compound  space group  system  functional  remark  result  experimental value
TaTiN2  Imm2, #44  -  DFT-PBEsol  -  D(E) averaged from about 0.2 eV below to about 0.2 eV above EF 0.636 states/eV per atom  -
HfTaTe4  -  two-dimensional crystal  vdW-DF2  -  D(E) averaged from about 0.2 eV below to about 0.2 eV above EF 0.518 states/eV per atom  -
NaMoO2  R-3m, #166  -  DFT-PBE  -  D(E) averaged from about 0.2 eV below to about 0.2 eV above EF 0.289 states/eV per atom; average band velocity magnitude at EF 6.200 10⁵ m/s  -
RuWO5  Amm2, #38  [010], [001] shear strain component = +2.25%  AM05  -  D(E) averaged from about 0.2 eV below to about 0.2 eV above EF 0.246 states/eV per atom  -
Sn2GeSi2  R3m, #160  -  PW91  doubtful  D(E) averaged from about 0.2 eV below to about 0.2 eV above EF 0.037 states/eV per atom  -
TiW2NbSi4  Pmm2  +2.4% uniaxial strain along [100]  DFT-PBEsol  -  D(E) averaged from about 0.2 eV below to about 0.2 eV above EF 0.510 states/eV per atom  -
Pb2ZrNbO6  P4mm, #99  +2.4% (001) biaxial strain, out-of-plane dimension fixed  DFT-r2SCAN  -  D(E) averaged from about 0.2 eV below to about 0.2 eV above EF 0.257 states/eV per atom; energy difference ΔE with respect to the unstrained lattice 14.68 meV atom⁻¹; avg. in-plane stress (+ = tension) 6.877 GPa  -
Re2Se3Te  P3m1, #156  -  DFT-r2SCAN  -  D(E) averaged from about 0.2 eV below to about 0.2 eV above EF 0.632 states/eV per atom; spin polarization P close to the Fermi level 36.66 %; max. atomic spin moment ms 0.693 μ_B  -
Os2Se3Te  P3m1, #156  -  optB86b-vdW  -  D(E) averaged from about 0.2 eV below to about 0.2 eV above EF 0.738 states/eV per atom  -
L11 NiCu  R-3m, #166  -  DFT-PBEsol  doubtful  D(E) averaged from about 0.2 eV below to about 0.2 eV above EF 0.845 states/eV per atom  -
NbMo  Cmmm  at 16 GPa  DFT-PBEsol  -  D(E) averaged from about 0.2 eV below to about 0.2 eV above EF 0.575 states/eV per atom; average band velocity magnitude at EF 8.314 10⁵ m/s  -
Cu2SnP2Cl2  Fmm2, #42  in the Cu2GeP2Cl2 lattice  DFT-PBE  -  D(E) averaged from about 0.2 eV below to about 0.2 eV above EF 0.348 states/eV per atom  -
SrRuO3  I4/mcm  +2.25% biaxial strain in the (001) plane  PW91  -  D(E) averaged from about 0.2 eV below to about 0.2 eV above EF 0.750 states/eV per atom; spin polarization P close to the Fermi level -25.95 %; max. atomic spin moment ms 0.537 μ_B  unstrained SrRuO3 (Pnma): ordered moment 1.4 μB (for Ru, neutron powder diffraction)
MnLaYO4  I4mm, #107  in the MgLaYO4 lattice  DFT-PBE  -  D(E) averaged from about 0.2 eV below to about 0.2 eV above EF 0.382 states/eV per atom; spin polarization P close to the Fermi level -54.91 %; max. atomic spin moment ms 3.445 μ_B  -
Y2PdZnSn4  P4/mmm, #123  in the Y2PdCdSn4 lattice  DFT-PBEsol  -  D(E) averaged from about 0.2 eV below to about 0.2 eV above EF 0.444 states/eV per atom  -
CoPd  R-3m, #166  -  LAK  -  D(E) averaged from about 0.2 eV below to about 0.2 eV above EF 0.962 states/eV per atom; average band velocity magnitude at EF 3.977 10⁵ m/s; spin polarization P close to the Fermi level -76.17 %; max. atomic spin moment ms 2.133 μ_B  CoPd (alloy, Fm-3m): ordered moment 2 μB (for Co, neutron diffuse scattering)
B2 NiAl  -  -2% uniaxial strain parallel to [111]  DFT-PBEsol  -  D(E) averaged from about 0.2 eV below to about 0.2 eV above EF 0.401 states/eV per atom; average band velocity magnitude at EF 7.495 10⁵ m/s; energy difference ΔE with respect to the unstrained lattice 4.893 meV atom⁻¹; uniaxial normal stress (compression negative) -6.783 GPa  -
HfSnSe4  -  sheet  DFT-PBE  -  D(E) averaged from about 0.2 eV below to about 0.2 eV above EF 0.195 states/eV per atom  -
Fe5Co3Mn2  P4/mmm, #123  -  WC  -  D(E) averaged from about 0.2 eV below to about 0.2 eV above EF 1.003 states/eV per atom; spin polarization P close to the Fermi level 1.26 %; max. atomic spin moment ms 2.682 μ_B  -
HfVRe  Imma  -  DFT-PBE  -  D(E) averaged from about 0.2 eV below to about 0.2 eV above EF 0.504 states/eV per atom  -
NbNi  R-3m, #166  -  DFT-PBEsol  -  D(E) averaged from about 0.2 eV below to about 0.2 eV above EF 1.018 states/eV per atom; average band velocity magnitude at EF 4.321 10⁵ m/s  -
LaAlGe  I41md  -  DFT-PBE  doubtful  D(E) averaged from about 0.2 eV below to about 0.2 eV above EF 0.229 states/eV per atom  -
MoCo3GeSi3  R3, #146  at p = 2 GPa  DFT-PBE  -  D(E) averaged from about 0.2 eV below to about 0.2 eV above EF 0.765 states/eV per atom  -
IrPtGeSi  Pm  -0.5% biaxial strain in the (010) plane  DFT-PBE  -  D(E) averaged from about 0.2 eV below to about 0.2 eV above EF 0.155 states/eV per atom; energy difference ΔE with respect to the unstrained lattice 0.742 meV atom⁻¹; avg. in-plane stress (+ = tension) -1.479 GPa  -
RuCoPdSi6  I4mm, #107  biaxially strained by +1.2% in the (110) plane  DFT-PBE  -  D(E) averaged from about 0.2 eV below to about 0.2 eV above EF 0.413 states/eV per atom; energy difference ΔE with respect to the unstrained lattice 1.865 meV atom⁻¹; avg. in-plane stress (+ = tension) 1.760 GPa  -
gamma''-FeN  -  at p = 12 GPa  DFT-PBEsol  doubtful  D(E) averaged from about 0.2 eV below to about 0.2 eV above EF 0.654 states/eV per atom; average band velocity magnitude at EF 3.668 10⁵ m/s  -
Rh2CuAl2  P3m1, #156  -  DFT-PBEsol  -  D(E) averaged from about 0.2 eV below to about 0.2 eV above EF 0.368 states/eV per atom  -
W2Ti  Fmmm, #69  -  DFT-PBE  -  D(E) averaged from about 0.2 eV below to about 0.2 eV above EF 1.008 states/eV per atom; average band velocity magnitude at EF 4.455 10⁵ m/s  -
Cu2NBr  C2, #5  in the Cu2NCl lattice  DFT-PBEsol  -  D(E) averaged from about 0.2 eV below to about 0.2 eV above EF 0.448 states/eV per atom; average band velocity magnitude at EF 4.404 10⁵ m/s  -
PdPtS2  P-3m1, #164  -  DFT-r2SCAN  -  D(E) averaged from about 0.2 eV below to about 0.2 eV above EF 0.380 states/eV per atom  -
Ga4Se3Te3  P2/m, #10  -  r2SCAN+rVV10  -  D(E) averaged from about 0.2 eV below to about 0.2 eV above EF 0.273 states/eV per atom  -
PdNiSi2  P21, #4  [001] axis strained by -2.25%, remaining dimensions unchanged  DFT-PBEsol  -  D(E) averaged from about 0.2 eV below to about 0.2 eV above EF 0.304 states/eV per atom; energy difference ΔE with respect to the unstrained lattice 4.316 meV atom⁻¹  -